DFT results

compound  space group  system  functional  result  observed
PbSn2Se3  Immm  +2.25% biaxial strain in the (001) plane  r²SCAN+rVV10  volume 28.3 Å³/atom  -
indium orthotantalate  Cmcm  (001) in-plane biaxial strain of -2.4%  DFT-r2SCAN  me* 0.56 m_e  -
Mn2Co3Ge  P63/mmc  -  DFT-PBEsol  mass density 8.370 g/cm^3; mean nearest-neighbour distance 2.411 Å; length of lattice vector a 4.710 Å; lattice parameter c 7.421 Å; average of the 16 shortest interatomic distances from the Mn site 2.755 Å  a = 4.803, c = 7.739 Å (λ1, MgZn2 type)
AsB2Bi  R3m  +1% strain applied along the [11-20] axis  DFT-HSE06  calculated minimum vertical band gap 0.739 eV  -
yttrium disilicide  P6/mmm  -  mBEEF  volume 18.8 Å³/atom  volume 17.53 Å³/atom (diffraction)
Sb3AsP12  R3m  -  r²SCAN+rVV10  volume 21.5 Å³/atom  -
AlAs3B2  P63mc  in the AlB2P3 lattice  DFT-r2SCAN  mean nearest-neighbour distance 2.051 Å; first-shell ⟨d⟩ at the As site 2.041 Å  -
KSmSe2  R-3m  -  MACE-MPA-0 (machine-learned potential)  volume 31.1 Å³/atom  -